Computed values

Q: What does r2SCAN+rVV10 give for the (010) surface of HfTiN2 in Pmmn (8.7 Å film)?
A: The work function Φ is 2.28 eV.

Q: What does GGA-PBEsol give for a (11-20) slab of Ag6Au in R-3, no. 148 (7.6 Å thick film)?
A: The work function Φ is 4.24 eV.

Q: What does DFT-LDA give for a (100) film of Pt2Ni3 (about 8 Å thick ({211} on the underlying cubic axes), with Pd for the outermost Pt)?
A: The work function Φ is 5.20 eV.

Task: estimate the GGA-PBEsol result for a (010) slab of PtPdZrHfSi2 in Pmc2_1, no. 26 (7.5 Å thick film).
Answer: work function Φ 3.83 eV

Q: What does PBE+D3(BJ) give for a sheet of WTe2 in Pmn2_1, no. 31 (layer count 1)?
A: The work function Φ is 4.36 eV.
When WTe2 (Pmn21) is measured, the work function is 4.9 eV ((001) face, laser ARPES).

Task: estimate the GGA-PBEsol result for a (110) film of InTe (ca. 13 Å thick).
Answer: work function Φ 4.37 eV

Task: estimate the PBEsol+SOC result for a (110) slab of MoGeSi in I4mm, no. 107 (7.0 Å thick film).
Answer: work function Φ 4.33 eV

Task: estimate the GGA-PBEsol result for a (11-20) slab of Ge3C in R3m, no. 160 (7.3 Å thick film).
Answer: work function Φ 4.29 eV